We ran revPBE on CsCl-type IrAl and found that its formation enthalpy is -0.92 eV per atom. As measured, IrAl (Pm-3m) has a formation enthalpy of -0.961 eV per atom (give or take 0.018, by direct synthesis calorimetry).

When Sr2HfSi2O8 [No. 100] is calculated with DFT (PBE), the theoretical direct band gap is 3.876 eV.

When TaZrN2 [P-6] is calculated with PET-MAD-S 1.6 (machine-learned potential), the polycrystalline shear modulus in the Voigt-Reuss-Hill approximation is 145.1 GPa, the VRH Young's modulus is 362.7 GPa, the C11 is 402.4 GPa, the C12 is 173.4 GPa, the C13 is 125.4 GPa and the C33 is 520.9 GPa.

When InAlPAs [No. 160] is calculated with PET-OMAD-S (machine-learned potential), the formation enthalpy is -0.33 eV per atom.